Comparing methods with experiment: lattice constant a

Tl2CdSiTe4 (I-42m): calculated: DFT-HSE06 8.573 Å | expt.: 8.412 Å (powder, X-ray diffraction)
Co3Al2Si3O12 garnet: calculated: DFT-PBE 11.56 Å; DFT-HSE06 11.45 Å; DFT-r2SCAN 11.44 Å; DFT (LDA) 11.29 Å; DFT-PBEsol 11.42 Å | expt.: 11.459 Å (diffraction)
pyrochlore Er2Sn2O7: calculated: DFT-PBEsol 10.35 Å | expt.: 10.35 Å (pyrochlore)
Sc2Ni (Fd-3m): calculated: DFT-r2SCAN 12.06 Å | expt.: 12.12 Å (Ti2Ni type)
tetragonal CsPb2Cl5: calculated: DFT-PBEsol 8.005 Å | expt.: 8.107 Å (223 K, diffraction)
HoNi2B2C (I4/mmm): calculated: DFT-PBEsol 3.486 Å | expt.: 3.515 Å (298 K); 3.527 Å (diffraction); 3.518 Å (295 K, neutron diffraction)
NiCN2 (P63/mmc): calculated: DFT-PBEsol 3.016 Å | expt.: 3.153 Å (single crystal, 293 K, single-crystal X-ray diffraction)
In6TeO12 (R-3): calculated: DFT-PBEsol 9.485 Å; DFT-r2SCAN 9.489 Å | expt.: 9.441 Å (powder, cell quoted from ICSD 245526)